Computed values

We ran LDA on tetragonal GaBP₂ (P4̄m2, No. 115) (-1% equibiaxial strain in (001)) (remark: doubtful: the gap is so narrow that the bands may be crossed or inverted) and found that its calculated smallest direct gap is 0.614 eV.
When 3R-WS2 (R3m) is calculated with HSE06@PBE, the calculated smallest direct gap is 2.508 eV. Experiment gives it a smallest direct gap of 2.06 eV (3R, 77 K, A exciton transition energy, exciton binding not added).
When trigonal Pt₂SnS₆ (P3̄1m, No. 162) (+1% equibiaxial strain in (0001)) is calculated with rev-vdW-DF2, the calculated smallest direct gap is 0.886 eV.
When ScGaN2O8 (P-4) is calculated with PBEsol, the calculated smallest direct gap is 3.935 eV.
We ran HSE06 on ScLaAl2O6 (P-3m1) and found that its calculated smallest direct gap is 5.435 eV.
When In2Al3As5 (C2) (-1% biaxial strain in the (001) plane) is calculated with r²SCAN, the calculated smallest direct gap is 1.375 eV.
When MnAl2O4 spinel (Fd-3m) is calculated with HSEsol, the calculated smallest direct gap is 4.506 eV and the largest spin moment on one atom is 4.493 μB. Measurements on it find an ordered moment of 3.91 μB (cubic, for Mn, 4.2 K).
When monoclinic PbAg₂O₂ (C2/c, No. 15) (-4.5% equibiaxial strain in (001)) is calculated with PBE, the calculated smallest direct gap is 1.520 eV.
We ran r²SCAN on orthorhombic ThS₂ (Pnma, No. 62) (same cell size and shape as ThSe₂) and found that its calculated smallest direct gap is 2.080 eV.
We ran LDA on Si and found that its calculated smallest direct gap is 2.617 eV. When it is measured, the smallest direct gap is 3.35 eV (diamond structure, at Gamma point).
We ran AM05 on BaSrTi2O6 (P4mm) (-1.5% biaxial strain in the (001) plane) and found that its calculated smallest direct gap is 2.406 eV. Experiment gives BaSrTi2O6 (alloy, Pm-3m) a smallest direct gap of 3.96 eV (film, optical transmittance).
When tetragonal Pb₃STe₂ (I4/mmm, No. 139) (-1.6% equibiaxial strain in (001)) is calculated with PBE, the calculated smallest direct gap is 0.254 eV.
We ran PBEsol on monoclinic PbSO₃ (P2₁/m, No. 11) and found that its calculated smallest direct gap is 3.273 eV.
We ran GW (G₀W₀@PBE) on W3MoS2Se6 (Pm) (+4.5% uniaxial strain along [010]) and found that its calculated smallest direct gap is 1.596 eV.
When rhombohedral GeSi₂N₄ (R3m, No. 160) (pressurized to 16 GPa) is calculated with HSE06@PBE, the calculated smallest direct gap is 4.235 eV.
When tetragonal ZrHf₂SiO₈ (I4̄m2, No. 119) is calculated with PBE0@PBE, the calculated smallest direct gap is 6.796 eV.
We ran PW91 on trigonal ordered AlP₀.₅As₀.₅ (P3m1, No. 156) (-1% [0001] uniaxial strain) and found that its calculated smallest direct gap is 1.875 eV.
When rhombohedral ordered PbSe₀.₅Te₀.₅ (R3̄m, No. 166) (+0.5% equibiaxial strain in (0001)) is calculated with PBEsol0, the calculated smallest direct gap is 1.540 eV. As measured, unstrained PbSe0.5Te0.5 (alloy, Fm-3m) has a band gap of 0.3 eV (300 K, optical gap).
We ran PBE0@PBE on orthorhombic ZnSiN₂ (-0.5% equibiaxial strain in (001)) and found that its calculated smallest direct gap is 5.942 eV.
When rhombohedral AlInS₃ (R3c, No. 161) (shear strain of +3% between the [112̄0] and [0001] directions) is calculated with HSE06@PBE, the calculated smallest direct gap is 2.434 eV.
We ran r2SCAN+rVV10 on Sn5Ge3O8 (Cm) (at 1 GPa) and found that its calculated smallest direct gap is 1.916 eV.
We ran HSE06 on tetragonal H₄ScNF₄ (I4/mcm, No. 140) and found that its calculated smallest direct gap is 8.223 eV.
We ran HSE06 on trigonal ordered CuIn₀.₅Al₀.₅Se₂ (P3̄m1, No. 164) and found that its calculated smallest direct gap is 1.708 eV.
When zinc-blende Si₀.₅Ge₀.₅ is calculated with HSE06, the calculated smallest direct gap is 2.180 eV.